Calculated properties

1. YCo2Ge2(100) slab (I4/mmm), 7.8 Å slab: r2SCAN+rVV10 calculated E_gap 0.00 eV
2. GeSb2SeTe3 (R3m), two-dimensional structure, 1L nanosheet: rev-vdW-DF2 calculated E_gap 0.22 eV
3. wurtzite HgTe(10-10) slab (P6_3mc), 8.0 Å slab: DFT (PBE) calculated E_gap 0.69 eV [experiment: bulk HgTe (phase not stated): band gap 0.0 eV (zero-gap material)]
4. ScInAlN3(11-20) slab (P3m1), 9.4 Å slab: rev-vdW-DF2 calculated E_gap 0.40 eV
5. ZrHf2Nb2N5 (Imm2): DFT (r2SCAN) calculated E_gap 0.00 eV
6. rhombohedral WS2, two-dimensional structure, number of layers: 3: DFT (PBE) calculated E_gap 1.22 eV [experiment: WS2 (R3m): band gap 2.56 eV (film, 1 layer, UPS and inverse photoemission)]
7. KCl(001) slab, 18.7 Å slab: r2SCAN+D3(BJ) calculated E_gap 5.83 eV [experiment: bulk KCl (NaCl type, Fm-3m): band gap 8.5 eV]
8. La2Pt3AuSi4 (Amm2): DFT (PBE) calculated E_gap 0.00 eV
9. LaAu (Pm-3m): RPBE calculated E_gap 0.00 eV
10. ScSbSeTe2 (R3m): PBE+D3(BJ) calculated E_gap 0.46 eV
11. Cd3Ga2SnO8 (Cm): HSE06@PBE calculated E_gap 2.12 eV
12. In, thin (001)-oriented layer, ~11 Å thick: DFT (LDA) calculated E_gap 0.00 eV
13. sphalerite-type CdSe(110) slab, 6.5 Å slab: DFT (r2SCAN) calculated E_gap 1.87 eV [experiment: bulk CdSe (zincblende, F-43m): band gap 1.67 eV]
14. rock-salt SrSe (Fm-3m): DFT (LDA) calculated E_gap 1.88 eV [experiment: optical gap 3.73 eV (NaCl type, 300 K, absorption edge)]
15. 2H-SnS2 (P-3m1), sheet, 5 layers: PBE0@PBE calculated E_gap 2.89 eV [experiment: SnS2 (P-3m1): band gap 2.27 eV (monolayer)]
16. Ga2AlNP2(11-20) slab (P3m1), 7.3 Å slab: WC calculated E_gap 1.40 eV
17. VF2 (P4_2/mnm): DFT (PBE) calculated E_gap 0.74 eV
18. ordered Cd0.5Zn0.5Te(11-20) slab (R3m), 8.8 Å slab: PBE0@PBE calculated E_gap 3.10 eV
19. In3AlO6 (R3): hybrid DFT (HSE06) calculated E_gap 3.66 eV
20. NiCu2(110) slab (Immm), 10.2 Å slab: DFT (PBE) calculated E_gap 0.00 eV
21. ZrSnS4 (Imma), (110) surface, 7.6 Å film: DFT (PBE) calculated E_gap 0.97 eV
22. Bi2InSbTe3Se3 (Cm): HSE06@PBE calculated E_gap 0.41 eV
23. TaW(010) slab (Cmmm), 6.9 Å slab: RPBE calculated E_gap 0.00 eV
24. corundum-type Co2O3: DFT (PBEsol) calculated E_gap 0.36 eV [experiment: Co2O3 (phase not stated): band gap 1.8 eV (approximate value)]